First-principles data

Compound	Symmetry	Case	Theory	Remark	Result	measured
Ta2Mn3Al	#166	(01-15) surface plane	r²SCAN	-	surface energy per unit area 2.42 J/m^2	-
B2PS	P-3m1	-	diffusion Monte Carlo on cohesion (with LDA's fixed nodes, against r2SCAN+rVV10)	-	DMC correction to the cohesive energy -0.19 eV per atom	-
RaRuO3	#221	-	r²SCAN	-	modulus of rigidity 96 GPa; E-modulus 241 GPa	-
Fe3Co2Al8	#217	-	r²SCAN	-	E_form -0.23 eV per atom	-
CoO	#40	-	r2SCAN+U	-	volume per atom 9.7 Å³ per atom	CoO (Fm-3m): volume = 9.65 Å³/atom (diffraction)
Ir2ReO6	#136	-	GGA-PBEsol	the magnetic order is undecided	magnetic moment 0.07 μB per atom	-
Sr3NiO4	#217	-	r2SCAN+U	-	density ρ 5.30 g/cm3; E_hull (compound itself excluded from the hull) 151 meV atom⁻¹	-
NbCr2C2	#194	-	r²SCAN	-	magnetic moment 0.00 μB per atom	-
Cu3Be2O5	#131	-	r2SCAN+U	-	modulus of rigidity 52 GPa; E-modulus 144 GPa	-
HgCd2BeTe4	#111	-	r2SCAN+rVV10	-	density ρ 6.55 g/cm3; E_hull (compound itself excluded from the hull) 134 meV atom⁻¹; cohesive energy of the solid 2.44 eV per atom	-
TiTa2Co9	P-3m1	(0001) surface	r²SCAN	-	WF 5.06 eV	-
Li8AsCl5	C2/m	-	r2SCAN+rVV10	-	magnetic moment 0.00 μB per atom	-
Mn3C2N	#187	-	r2SCAN, by a search for non-collinear orders	-	net magnetisation with non-collinear spins allowed 0.00 μB per formula unit	-
Co9Ge4B2	#121	-	r²SCAN	-	E_form -0.11 eV per atom	-
Sr2RuO5	#62	-	r²SCAN	-	largest atomic magnetic moment 0.89 μ_B; magnetic polarization J 0.00 T; E(lowest non-FM order) − E(FM) -9 meV per magnetic atom	-
Sn3VO5	#14	-	r²SCAN	-	volume per atom 15.9 Å³ per atom	-
Mn2TaSi	#225	-	r²SCAN	-	bulk modulus K 258 GPa	-
SbTe2IO12	P-1	-	r2SCAN+rVV10	-	magnetic moment 0.00 μB per atom	-
B2 CoAl	#221	double counting: fixed, bands: pbesol, kelvin: 600	PBEsol+DMFT at 600 K with a fixed double counting	-	proportion of states on the magnetic ions at the poorer edge of the DMFT band gap, defined as 0 if the gap is absent or set by a broad band 0.00 %	-
Ni2MoSe5	P-3m1	-	r2SCAN+rVV10	-	volume per atom 18.7 Å³ per atom	-
ZrNiCu2	#63	-	r²SCAN	-	E_form -0.21 eV per atom	-
In5Si2	#156	-	r²SCAN	-	density ρ 5.90 g/cm3; cohesive energy of the solid 3.04 eV per atom; DOS at EF 0.28 per eV per atom	-
LiGa2VN4	#31	-	r²SCAN	-	volume per atom 11.2 Å³ per atom	-
CsCrN2	#227	-	r²SCAN	-	magnetic moment 0.25 μB per atom	-
SrY2ZnO5	#62	-	r²SCAN	-	volume per atom 14.4 Å³ per atom	-
NiPd6Tl	P4/mmm	-	r²SCAN	-	E_form -0.08 eV per atom	-
CsFeSe2	#15	(111) surface plane	r²SCAN	-	WF 3.97 eV	-
TiV3O8	#1	-	r2SCAN+U	-	magnetic moment 0.25 μB per atom	-
AgGaNb2S5	#156	-	r2SCAN+rVV10	-	E_form -0.96 eV per atom	-
Lu3CuO5	#193	-	r²SCAN	-	E_form -3.01 eV per atom	-
Fe3NS2	#1	-	r²SCAN	-	largest atomic magnetic moment 3.05 μ_B; magnetic polarization J 0.00 T; E(lowest non-FM order) − E(FM) -403 meV per magnetic atom	-
Ba3BiO6	#14	(10-1) surface plane	r²SCAN	-	surface energy per unit area 0.28 J/m^2	-